C3H5NO2SZn (P212121): theory against experiment

Volume: calculated: r2SCAN+rVV10 9.32 Å³/atom | expt.: 9.63 Å³/atom (150 K, diffraction)